orthorhombic Ag3Sn (100) (slab thickness = 4.8 Å) was studied in DFT-PBEsol, where its mean distance to the nearest neighbour equals 2.914 Å, its distance between the film's outermost nuclei equals 2.538 Å and its shortest distance between two atoms equals 2.908 Å.

Within DFT-PBE, ScCuS2 (11-20) (P3m1) (slab thickness = 5.6 Å) is found to have a theoretical band gap of 0.96 eV. Experimentally, bulk ScCuS2 (P3m1) has a band gap of 1.8 eV (optical absorption).

The point defect P(Si) (site 8 of 10) in ordered Sn0.25Ge0.125Si0.625 (Cm) (site fraction 1/30) was studied in DFT-PBEsol (remark: doubtful), where its substitution energy equals 0.29 eV.

Within DFT (LDA), the point defect Br(S) in a sheet of HfTiS2Se2 (with 25% bromine and -1.6% equibiaxial strain in the sheet plane) (remark: doubtful) is found to have a work function of 5.33 eV.

Within DFT-PBE, ordered Ge0.5Sn0.5O2 (P21/c) is found to have a lattice constant a of 5.539 Å, a lattice constant b of 4.692 Å, a lattice constant c of 5.553 Å, a density of 6.362 g/cm³, a mean distance to the nearest neighbour of 1.935 Å and a β of the conventional cell of 112.5 °.

ordered Mg0.2Hg0.8S (100) (I-4m2) (slab thickness = 8.3 Å) was studied in DFT-PBEsol, where its theoretical smallest direct gap equals 0.945 eV.

The point defect Cu(Mn) in manganese sulfide (MnS) (R-3m) (site fraction 1/14) was studied in DFT-PBEsol, where its net spin moment of the cell equals 4 μB and its largest spin moment on one atom equals 3.927 μB.

The point defect Ba(La) in LaAl2Ge2 (P-3m1) (site fraction 1/6) was studied in r²SCAN+rVV10, where its density of states within about 0.4 eV of the Fermi level equals 0.315 states/eV per atom.

Within rigid-ion Morse (force field), ordered Sr0.25Ca0.75O (C2/m) is found to have a volume of 14.4 Å³/atom.

Within DFT-PBEsol, the point defect V(Se)× (site 3 of 5) in ordered CdSe0.625Te0.375 (Cm) (32-atom simulation cell) is found to have a mean outward shift of the defect site's first shell of neighbours of -0.251 Å and a largest shift of a host atom of 0.863 Å.

Se substituting for S (site 3 of 4) in NbW3S8 (P-6m2) (1 in 24) was studied in PBE+D3(BJ) (remark: doubtful), where its density of states within about 0.4 eV of the Fermi level equals 0.188 states/eV per atom.

cubic aluminum phosphide was studied in DFT-HSE06, where its theoretical band gap equals 2.36 eV. Measurements on AlP (F-43m) find a band gap of 2.41 eV (zincblende, 300 K, indirect).